First-principles data

When OsO3 (space group Pm-3m) is calculated with LDA, the average DOS within approximately ±0.2 eV of the Fermi level is 0.351 states/eV per atom and the Fermi velocity averaged over the Fermi surface is 7.506 10⁵ m/s.
When Ti3V3GeSi2 (space group No. 189) is calculated with PBE, the average DOS within approximately ±0.2 eV of the Fermi level is 1.014 states/eV per atom, the spin polarization P close to the Fermi level is 46.47 % and the maximum site-projected spin moment is 0.556 Bohr magnetons.
When WPCl (space group No. 187) (at 1 GPa) is calculated with rev-vdW-DF2, the average DOS within approximately ±0.2 eV of the Fermi level is 0.648 states/eV per atom.
We ran PBE on LaPt2Si (space group No. 166) (+2% uniaxial strain along [11-20]) and found that its average DOS within approximately ±0.2 eV of the Fermi level is 0.450 states/eV per atom, its Fermi velocity averaged over the Fermi surface is 6.246 10⁵ m/s, its energy relative to the unstrained structure is 3.116 meV per atom and its σ (uniaxial, tension positive) is 2.359 GPa.
We ran MS2 on D022 niobium trialuminide (+1.5% biaxial strain in the (001) plane) and found that its average DOS within approximately ±0.2 eV of the Fermi level is 0.123 states/eV per atom, its energy relative to the unstrained structure is 7.263 meV per atom and its average in-plane normal stress (+ tensile, − compressive) is 4.752 GPa.
We ran PBEsol on Ru3Co3Al2 (space group P-6m2) and found that its average DOS within approximately ±0.2 eV of the Fermi level is 1.246 states/eV per atom, its spin polarization P close to the Fermi level is -12.03 % and its maximum site-projected spin moment is 0.887 Bohr magnetons.
We ran rSCAN on Re3FeSi4 (space group No. 146) and found that its average DOS within approximately ±0.2 eV of the Fermi level is 0.499 states/eV per atom.
We ran AM05 on ordered W0.625Mo0.375 (space group No. 3) (at 4 GPa) and found that its average DOS within approximately ±0.2 eV of the Fermi level is 0.492 states/eV per atom.
We ran PBEsol on lithium cuprate (Li2CuO2) (space group No. 15) (-1.5% uniaxial strain along [100], other dimensions held) and found that its average DOS within approximately ±0.2 eV of the Fermi level is 0.675 states/eV per atom, its energy relative to the unstrained structure is 0.952 meV per atom and its σ (uniaxial, tension positive) is -2.136 GPa.
We ran PBEsol on BaSb2 (space group No. 11) (+1.5% uniaxial strain along [010]) (remark: doubtful) and found that its average DOS within approximately ±0.2 eV of the Fermi level is 0.151 states/eV per atom.
We ran WC on IrSi2 (space group Fm-3m) (-1.2% uniaxial strain along [001]) and found that its average DOS within approximately ±0.2 eV of the Fermi level is 0.343 states/eV per atom and its Fermi velocity averaged over the Fermi surface is 8.088 10⁵ m/s.
We ran PBE on Ba2AlNbSe6 (space group P4/mmm) and found that its average DOS within approximately ±0.2 eV of the Fermi level is 0.306 states/eV per atom.
We ran PBEsol on MnPtNi6 (space group No. 225) (+0.75% uniaxial strain along [001]) and found that its average DOS within approximately ±0.2 eV of the Fermi level is 1.228 states/eV per atom, its maximum site-projected spin moment is 3.430 Bohr magnetons, its energy relative to the unstrained structure is 0.330 meV per atom and its σ (uniaxial, tension positive) is 1.300 GPa.
We ran PBEsol on PtNi3Si4 (space group No. 6) (+1% biaxial strain in the (001) plane) and found that its average DOS within approximately ±0.2 eV of the Fermi level is 0.277 states/eV per atom, its energy relative to the unstrained structure is 2.252 meV per atom and its average in-plane normal stress (+ tensile, − compressive) is 2.812 GPa.
We ran PBE on Mg4AuBi2Sb3 (space group No. 6) (-1.2% uniaxial strain along [100]) (remark: doubtful) and found that its average DOS within approximately ±0.2 eV of the Fermi level is 0.088 states/eV per atom.
We ran r²SCAN on MgNb3 (space group No. 223) (+2% biaxial strain in the (001) plane) and found that its average DOS within approximately ±0.2 eV of the Fermi level is 1.147 states/eV per atom.
When RbAgF3 (space group No. 221) (+1% uniaxial strain along [111]) is calculated with WC, the average DOS within approximately ±0.2 eV of the Fermi level is 0.257 states/eV per atom.
We ran PBE on Co (space group Fm-3m) and found that its average DOS within approximately ±0.2 eV of the Fermi level is 1.189 states/eV per atom, its Fermi velocity averaged over the Fermi surface is 3.695 10⁵ m/s, its spin polarization P close to the Fermi level is -74.44 %, its modulus of rigidity (Hill average) is 101.1 GPa, its Hill-averaged Young's modulus is 261.5 GPa and its elastic constant C11 is 291.3 GPa. Measurements on Co (Fm-3m) find a Young's modulus of 199.7 GPa (β (fcc), 298 K) and a C11 of 225 GPa (298 K). Measurements on Co (P63/mmc) find a shear modulus of 77.47 GPa (polycrystal, averaged literature data, extrapolated to 0 K with empirical linear temperature law).
We ran PW91 on Ba2Pd4PGe3 (space group No. 99) (remark: doubtful: the k-mesh, or the interpolation on it, may be too coarse) and found that its average DOS within approximately ±0.2 eV of the Fermi level is 0.485 states/eV per atom.
When AlSb (space group Cm) (started as P1) is calculated with r²SCAN, the average DOS within approximately ±0.2 eV of the Fermi level is 0.444 states/eV per atom.
When tellurium (Te) (space group No. 51) is calculated with PBE+D3(BJ) (remark: doubtful), the average DOS within approximately ±0.2 eV of the Fermi level is 0.545 states/eV per atom and the Fermi velocity averaged over the Fermi surface is 11.93 10⁵ m/s.
When SrTi2SnS6 (space group P4/mmm) (at 2 GPa) is calculated with PBEsol, the average DOS within approximately ±0.2 eV of the Fermi level is 0.288 states/eV per atom.
When Ru2CoNiAl4 (space group No. 166) is calculated with PBEsol, the average DOS within approximately ±0.2 eV of the Fermi level is 0.210 states/eV per atom.
When VSn2Se6 (space group No. 164) (+3.38% shear strain between [11-20] and [0001]) is calculated with LDA, the average DOS within approximately ±0.2 eV of the Fermi level is 0.394 states/eV per atom, the spin polarization P close to the Fermi level is 69.35 % and the maximum site-projected spin moment is 1.515 Bohr magnetons.